Computed values

| Formula | Space group | Case | Theory | Remark | Result | measured |
|---|---|---|---|---|---|---|
| MgO(100) slab with 0.7 HBr per nm² adsorbed on its originally bare surface | - | 1.41 nm² cell | r2SCAN+rVV10 | - | ⟨q_Bader⟩ before modification, surface Mg sites taking up 1 added Br 1.74 e; mean net atomic charge (Bader) after modification, surface Mg with 1 added Br neighbors 1.74 e; initial mean bond distance to back-bonded O neighbours, intact bonds, for surface Mg that takes up 1 added Br 2.095 Å; ⟨d(Mg–O)⟩ of the intact back bonds after modification for surface Mg bonded to 1 of the added Br atoms 2.163 Å | - |
| alpha-Al2O3 | R-3c, no. 167 | C at the Al position adjacent to H in an interstitial position, charge -1, spin 1/2, about C1 symmetry, nucleus: H with 1 C at 1.05 Å, part of the defect, 1.05 Å from the atom with the most spin | r2SCAN on HSE06 geometries | this charge is never the stable one | ¹H Fermi contact coupling -29.4 MHz; electron–nuclear dipolar coupling A_dip of ¹H (A∥ = A_iso + 2A_dip) 21.1 MHz; atomic spin population (Voronoi partitioning) 0.022 electrons | - |
| an extra F atom in amorphous Ti42Si8N50 | - | in one cell, at the most stable site, with nearby atoms Ti 2.10, Ti 2.17, Ti 2.17, Ti 2.46 Å away, without zero-point energy | RPBE on rescaled r2SCAN geometries | not checked against measurements; a most stable site has a host atom moved to another place, and a lower one may have been missed; a learned potential made the glass | solution energy per atom at the energetically most favourable site, relative to F2(g) -3.56 eV | - |
| amorphous SiO2 surface at a coverage of 4.1 OH per nm² | - | Si atom (in a molecule with no bond to the surface; bonded to 3 C and Cl) of intact adsorbed SiMe3Cl, coverage 0.69 per nm² | HSE06 ΔSCF on r2SCAN+rVV10 geometries | not checked against measurements; one small patch, and a learned potential made the glass; the surface is metastable, as it has a lower form | ΔEB(Si 2p3/2) relative to Si bound to one Cl and 3 C in gaseous (CH3)3SiCl -0.14 eV | - |
| CuP2 | P2_1/c, no. 14 | - | rev-vdW-DF2 | - | atomic volume 16.2 Å^3/atom | volume = 16.14 Å³/atom (diffraction) |
| amorphous In-Ga-Zn oxide (In:Ga:Zn = 2:1:2) | - | In atom (bonded to 5 O; 3.50 Å from the defect) at an O vacancy holding one H (charge +1; as H on metal; the missing O was bonded to 2 In, 1 Ga and 1 Zn; nearest metals Zn at 1.9 Å, In at 2.2 Å, Ga at 2.4 Å, In at 2.6 Å and Zn at 3.1 Å) | LAK on r2SCAN geometries | such values missed their lab check, which had only other elements; a learned potential made the glass | ¹¹⁵In NQCC (C_Q) 288 MHz | - |
| pristine (100) surface of TiN | - | reaction [C4H12NSi]* + Mo(NMe2)4 → NMe2* + [C4H12NSi]Mo(NMe2)3* (Mo(NMe2)4 = tetrakis(dimethylamido)molybdenum) at a full inhibitor layer of bis(dimethylamino)dimethylsilane (bound by SiMe2(NMe2)2 → SiC4H12N* + C2H6N*; 1.1 per nm²), less one molecule per cell,, 1.78 nm² cell | rev-vdW-DF2//r2SCAN+rVV10 | not checked against measurements; from a constrained structure, not a true saddle | saddle-point energy relative to the isolated reactants 3.18 eV; activation barrier from the adsorbed state 5.74 eV | - |
| Au | Fm-3m | cleavage on the (100) plane | DFT (r2SCAN) | this method missed its lab check; leaves out plastic flow and lattice trapping | mode I critical stress intensity factor from the Griffith criterion, minimized over crack-front directions 0.342 MPa m^0.5; mode I critical stress intensity factor from the Griffith criterion, maximized over crack-front directions 0.363 MPa m^0.5 | - |